First-principles data

PET-OMat-S (machine-learned potential) run on monoclinic Ge₅Sn₃ (Cm, monoclinic), +6.75% shear strain between [010] and [100] finished: energy relative to the unstrained cell = 9.432 meV/atom, shear stress = 1.578 GPa
GGA-PBEsol run on SSeSn, nanosheet, on the lattice of WSSe (remark: without LO-TO splitting) finished: highest zone-center phonon = 276 cm⁻¹
GGA-PBEsol run on PbBi2RuO6 (Pmm2), at 4 GPa finished: calculated band gap = 0.00 eV
LDA run on cubic BiCa₆N₂Sb (Fm-3m, cubic) finished: volume = 21.9 Å³ per atom
GGA-PBE run on tetragonal Br₆Cs₂CuIn (I4/mmm, tetragonal), -0.75% biaxial strain in the (110) plane finished: lattice constant a = 8.090 Å, lattice constant c = 10.57 Å, density = 4.433 g/cm³, mean distance to the nearest neighbour = 2.821 Å, shortest distance from Cu to its first shell of neighbours = 2.349 Å, longest distance from Cu to its first shell of neighbours = 2.349 Å
GGA-PBEsol run on CdZnSe2 (R3m) (remark: without LO-TO splitting) finished: highest zone-center phonon = 226 cm⁻¹
PET-OMat-S (machine-learned potential) run on monoclinic Co₂Li₃NiO₆ (C2/m, monoclinic), -1.6% biaxial strain in the (001) plane finished: energy relative to the unstrained cell = 3.225 meV/atom, mean in-plane stress, positive in tension = -3.980 GPa
PBE+D3(BJ) run on trigonal Te (P3121), +1.5% biaxial strain in the (11-20) plane finished: lowest optical phonon at the zone centre (negative if imaginary) = 76.92 cm⁻¹
GGA-PBEsol run on rhombohedral AlLaO₃ (R3m, rhombohedral), on the lattice of InAlO3 finished: calculated band gap = 3.00 eV; vs experiment: unstrained AlLaO3 (amorphous): band gap 5.6 eV
GW (G0W0@PBEsol) run on wurtzite GeSi finished: calculated band gap = 0.89 eV; vs experiment: Si0.5Ge0.5 (alloy, amorphous): optical gap 1.45 eV (film, hydrogenated a-Si,Ge:H, about 50 at.% Ge, glow discharge, Tauc plot)
GGA-PBEsol run on orthorhombic CdO₆Zn₅ (Pmm2, orthorhombic), +0.8% biaxial strain in the (001) plane finished: electron effective mass = 0.09 electron masses
GGA-PBEsol run on Sc3GaN4 (C2/m) finished: formation energy = -1.57 eV per atom
revPBE run on rhombohedral BiNaS₂ (R-3m, rhombohedral) finished: calculated band gap = 1.57 eV; vs experiment: BiNaS2 (alloy, Fm-3m): band gap 1.4 eV (nanostructure, optical absorption)
GGA-PBEsol run on rhombohedral AlCl₁₂K₄Ta (R-3m, rhombohedral), +0.8% biaxial strain in the (10-10) plane finished: calculated smallest direct gap = 1.289 eV
PBE+U run on rhombohedral Li₂Mn₃O₈Rh (R-3m, rhombohedral) finished: calculated gap between filled and empty bands at the mesh's k-points, which can be wider than the band gap (0 if under 0.1 eV) = 0.00 eV
mBJ run on monoclinic AlIn₃N₇Sc₃ (Cm, monoclinic) finished: hole mass (harmonic mean over directions) = 0.835 m_e